Calculated properties

At the r2SCAN meta-GGA level, ordered Ta0.25Nb0.75C (Pm-3m, No. 221) shows a cell volume per atom of 11.2 Å^3/atom.
According to DFT (PBE), V_Cs^{0} in perovskite CsCdF3 (40 atoms/cell) (remark: doubtful) has a cell spin magnetic moment of 0.244 μ_B and a largest local spin magnetic moment μ_spin of 0.009 μ_B.
According to r2SCAN meta-GGA, Ti6CN5 (P2/m) has a formation energy per atom of -1.84 eV/atom.
At the revPBE+D3(BJ) level, a (11-20)-oriented Li2 N2 Sn1 surface (P-3m1, No. 164) (film 6.5 angstroms in thickness) (remark: doubtful: it includes the strain energy of another functional's geometry) shows a surface energy γ of 2.16 J/m².
At the DFT (PBEsol) level, I substituting for Te (next to 3 Hg and 1 Mg) in MgHgSeTe (R3m) (1 in 8) shows a calculated gap between the highest occupied and lowest unoccupied levels of 0.000 eV.
According to DFT (PBE), the (100) surface of GaAl3 (P21/m) (6.6 Å film) has a density of electronic states g(E) within roughly 0.2 eV on either side of the Fermi level of 0.410 states/eV per atom.
At the HSE06@PBE level, the (010) surface of Cd3HgZnTe5 (Cm) (4.5 Å film) shows a calculated VBM–CBM gap of 2.57 eV.
At the DFT (PBEsol) level, a (11-20)-oriented C1 Si3 surface (P3m1, No. 156) (film 6.8 angstroms in thickness) shows a surface energy γ of 0.90 J/m².
At the revTPSS level, a (10-10)-oriented alpha-NaS surface (film 17.7 angstroms in thickness) (remark: doubtful: it includes the strain energy of another functional's geometry) shows a surface energy γ of 0.44 J/m².
According to DFT (PBE), the (11-20) surface of GeC (R-3m) (6.5 Å film) has a WF of 4.63 eV.
According to DFT-LDA, ordered In0.5Al0.5P0.5Sb0.5 (Pm, No. 6) has a cell parameter a of 7.304 Å, a cell length b of 4.213 Å, a lattice parameter c of 7.306 Å and a β angle of the conventional unit cell of 109.6 degrees.
According to SevenNet-0 (machine-learned potential), a (100)-oriented ordered ZnS0.6Te0.4 surface (C2, No. 5) (film 17.8 angstroms in thickness) has a surface energy γ of 0.52 J/m².
At the rSCAN level, a (101)-oriented As2 Co2 La1 surface (I4/mmm, No. 139) (film 3.8 angstroms in thickness) shows a net magnetization of 0.46 μB per atom.
According to DFT (PBE), V_Si^{0} (site 3 of 5) in C6 Si5 Sn1 (P3m1, No. 156) (48-atom supercell, referenced to the pure elements) (remark: doubtful: it includes the strain energy of another functional's geometry) has an E_form of 6.75 eV.
According to PBE+D3(BJ), a (11-20)-oriented C1 Ga2 S1 surface (R3m, No. 160) (film 3.5 angstroms in thickness) has an ionization potential (IP) of 5.49 eV.
Experiment gives GeO2 (P3121) a volume of 13.53 Å³/atom (diffraction). At the DFT-LDA level, alpha-quartz GeO2 (P3121, No. 152) shows a cell volume per atom of 12.9 Å^3/atom.
At the PET-OMat-S (machine-learned potential) level, Co2PtAl (Pmmm) (remark: without LO-TO splitting) shows a highest Γ-point phonon frequency of 311 cm⁻¹.
At the PET-MAD-S 1.6 (machine-learned potential) level, LiAg3Pd2H4 (Amm2) shows a bulk modulus B of 73 GPa.
At the WC level, a (010)-oriented ordered Mg0.25Cd0.5Hg0.25Se surface (Cm, No. 8) (film 10.7 angstroms in thickness) (remark: doubtful: it includes the strain energy of another functional's geometry) shows a surface energy γ of 0.33 J/m².
According to DFT (PBE), S_O (site 4 of 6) in Cd1 O6 Zn5 (P3m1, No. 156) (site fraction 1/24) has a cell parameter a of 3.356 Å, a lattice parameter c of 16.47 Å, an avg. dopant–NN distance (4 neighbors) of 2.251 Å and a change in average atomic volume of 2.188 %.
According to TPSS, Cu_i^{0} in ZB InAs (In-rich environment, 32 atoms per supercell) (remark: doubtful: it includes the strain energy of another functional's geometry) has an E_form of 1.76 eV.
According to r2SCAN meta-GGA, the (100) surface of OsS2 (Pnnm) (4.5 Å film) has a mean nearest-neighbor separation of 2.196 Å, a slab thickness d between the centres of the outermost atoms of 3.902 Å and a minimum interatomic distance of 2.163 Å.
According to DFT (PBEsol), a (110)-oriented Se surface (Pbam, No. 55) (film 14.5 angstroms in thickness) (remark: doubtful: differences from other cells or methods may come from unequal k-meshes, smearings or other settings) has a mean nearest-neighbor separation of 2.406 Å, a slab thickness d between the centres of the outermost atoms of 13.40 Å and a minimum interatomic distance of 2.375 Å.
According to HSE06 hybrid DFT, the (110) surface of HoS (Fm-3m) (3.9 Å film) has a net magnetization of 1.50 μB per atom.
At the r2SCAN+D3(BJ) level, a (11-20)-oriented As1 Ga1 In1 N1 surface (R3m, No. 160) (film 5.6 angstroms in thickness) shows a conduction band minimum below the vacuum level of 4.60 eV.
At the DFT (PBE) level, a (110) slab of C1 Nb1 (≈13-Å-thick layer) shows a WF of 3.89 eV.
According to MACE-MPA-0 (machine-learned potential), the (111) surface of GdPd3 (Pm-3m) (7.1 Å film) has a surface energy γ of 1.28 J/m².
According to PBE+D3(BJ), a free-standing 2D crystal of 1T-PtSe2 (P-3m1, No. 164) (2-layer slab) has a conduction band minimum below the vacuum level of 4.58 eV.
According to r2SCAN meta-GGA, the (100) surface of CoPtGeSi (Pmn21) (7.0 Å film) has a mean nearest-neighbor separation of 2.292 Å, a slab thickness d between the centres of the outermost atoms of 5.453 Å and a minimum interatomic distance of 2.195 Å.
According to DFT-LDA, SnMoS4 (P-6m2) has a calculated gap between the highest occupied and lowest unoccupied levels of 0.015 eV.
According to DFT (PBEsol), Ga_In^{0} in Al1 Ga1 In1 Sb3 (Imm2, No. 44) (30 atoms/cell) has an average outward breathing displacement of the defect's nearest neighbours of -0.131 Å and a largest atomic shift in the host crystal of 0.137 Å.
According to DFT (PBEsol), Al_Ga in Be4 Ga1 Re1 (F-43m, No. 216) (site fraction 1/4) has a ΔE_sub of -0.80 eV.